{"formula": "orthorhombic CuCdVO4", "sg": "Cmcm", "xc": "GGA-PBEsol", "heat of formation [eV per atom]": -1.6}
{"formula": "monoclinic TlHP2O7", "sg": "P21/c", "xc": "r2SCAN+rVV10", "depth of the hole polaron level [eV]": 3.27, "self-trapping energy of the hole polaron [eV]": 1.099}
{"formula": "rhombohedral LuBi3O6", "sg": "R-3", "xc": "HSE", "calculated band gap [eV]": 3.4}
{"formula": "tetragonal TiNbN2", "sg": "P4/mmm", "xc": "r2SCAN+rVV10", "V/N [A^3/atom]": 10}
{"formula": "triclinic Bi16MnSn15O56", "sg": "P-1", "xc": "HSE", "calculated band gap [eV]": 3.0}
{"formula": "MgZn4Te5", "sg": "I-4", "xc": "r2SCAN+rVV10", "shear modulus of elasticity [GPa]": 22, "elastic modulus (E) [GPa]": 57}
{"formula": "Y3Pd2Au3", "sg": "P4/mmm", "case": "(112) surface", "xc": "r²SCAN", "surface energy [J/m²]": 1.2}
{"formula": "cubic Nd7Se8", "sg": "Fm-3m", "xc": "r2SCAN+rVV10", "remark": "4f moments left out", "net magnetic moment μ [μ_B/atom]": 0.0}
{"formula": "Tb2Pt12Si7", "sg": "P-3", "xc": "r²SCAN", "heat of formation [eV per atom]": -1.0}
{"formula": "tetragonal KCaFe4P4", "sg": "P4/mmm", "xc": "GGA-PBEsol", "density [g/cc]": 4.54, "energy relative to the most stable decomposition products [meV atom⁻¹]": 11, "total density of states (TDOS) at E_F [per eV per atom]": 0.49}
{"formula": "orthorhombic TbFeO3", "sg": "Pnma", "xc": "r2SCAN+U", "V/N [A^3/atom]": 11, "experimental value": "volume = 11.39 Å³/atom (diffraction)"}
{"formula": "tetragonal Ta4AlGe", "sg": "I422", "xc": "r²SCAN", "B_0 [GPa]": 204}
{"formula": "cubic MgSc2O4", "sg": "Fd-3m", "xc": "r2SCAN0", "V/N [A^3/atom]": 12}
{"formula": "tetragonal Zr5VSb2", "sg": "I4/mcm", "xc": "r²SCAN", "maximum on-site magnetic moment [μ_B]": 1.00, "magnetization [T]": 0.00, "magnitude of the spin polarisation of the Fermi-level density of states [%]": 0.00, "E(lowest non-FM order) − E(FM) [meV per magnetic atom]": -8}
{"formula": "h-BN", "sg": "P63/mmc", "xc": "r2SCAN+rVV10", "B_0 [GPa]": 145, "experimental value": "bulk modulus = 36.7 GPa (h-BN)"}
{"formula": "In2SnTe", "sg": "R3m", "xc": "r2SCAN+rVV10", "net magnetic moment μ [μ_B/atom]": 0.0}
{"formula": "K3BiTe3", "sg": "P213", "case": "neutral Te vacancy, Te-rich", "xc": "r2SCAN+rVV10", "defect formation energy [eV]": 2.0}
{"formula": "Li2TeS3", "sg": "P21/c", "xc": "HSE", "calculated minimum direct band gap [eV]": 1.84, "calculated band gap including spin-orbit coupling [eV]": 1.78, "experimental value": "optical gap = 1.95 eV (at an unstated temperature, from the optical absorption spectrum)"}
{"formula": "zeta-Mn2N", "sg": "Pbcn", "case": "dilute O solute", "xc": "r²SCAN", "E_sol(O_N) [eV]": -2.96, "enthalpy of solution of O substituting for N at the solubility limit [eV]": 0.81, "misfit volume of substitutional oxygen on the nitrogen sublattice [Å3]": 3.9}
{"formula": "monoclinic ScRuGa2", "sg": "P21/m", "xc": "r²SCAN", "V/N [A^3/atom]": 16}
{"formula": "Sc2ZrCo", "sg": "Cmcm", "case": "(001) surface, no spin", "xc": "r²SCAN", "surface energy [J/m²]": 1.4}
{"formula": "L12 Ni3Ge", "sg": "Pm-3m", "xc": "GGA-PBEsol", "heat of formation [eV per atom]": -0.3, "experimental value": "formation enthalpy = -117 kJ/mol"}
{"formula": "cubic RhPtBeZn", "sg": "F-43m", "case": "(100) face", "xc": "r²SCAN", "surface energy [J/m²]": 2.2}
{"formula": "monoclinic CdMnI4", "sg": "C2/m", "xc": "r2SCAN+U+rVV10", "V/N [A^3/atom]": 35}